Calculated properties

r2SCAN run on InNbO4 in No. 18 finished: atomic volume = 12.1 A^3/atom [lab value: InNbO4 (P2/c): volume 11.96 Å³/atom (diffraction)]
PBE0 run on Cs2PuCl6 in P-3m1, +0.8% biaxial strain in the (11-20) plane finished: largest single-site spin moment (m_max) = 4.239 μB
PET-MAD-S 1.6+D3(BJ) (machine-learned potential) run on Rb4TeHI in No. 107 finished: VRH shear modulus G = 7.46 GPa, Young's modulus (Voigt–Reuss–Hill average) = 18.83 GPa, elastic constant C11 = 23.80 GPa, elastic constant C12 = 4.77 GPa, elastic constant C13 = 8.93 GPa, elastic constant C33 = 27.23 GPa
PBEsol run on Sc2Al in No. 139 finished: N(E) within ~0.2 eV of E_F = 0.960 states/eV per atom, Fermi velocity averaged over the Fermi surface = 2.541 10⁵ m/s, directionally averaged bare plasma frequency = 3.150 eV, basal-plane Drude plasma energy ħω_p = 3.398 eV, Drude ħω_p (c-axis component) = 2.584 eV, product of resistivity and electron mean free path, averaged over directions = 15.62 10⁻¹⁶ Ω m²
PBEsol run on Ca2SnTe3 in No. 71 finished: atomic volume = 31.4 A^3/atom
r2SCAN run on Ta4W2Ru3 in P-3m1 finished: room-temperature resistivity = 54.4 μΩ cm
SOGGA run on BeAg2SnTe3Se in No. 1 finished: atomic volume = 27.5 A^3/atom
rVV10 run on Ca2FeCo3Si4 in No. 21 finished: ΔE_f = -0.55 eV/atom
SevenNet-l3i5 (machine-learned potential) run on Mo3Al in No. 63 finished: K_0 = 223 GPa
HISS run on NaNiCl3 in No. 148 (remark: doubtful) finished: hole conductivity effective mass (directional harmonic mean) = 1.969 m₀
PBEsol run on ZrAu5P in No. 123 finished: lowest optical phonon frequency at Γ (imaginary shown as negative) = 23.83 cm-1
HSE06 run on IrIn6 in No. 123 finished: ΔE_f = -0.08 eV/atom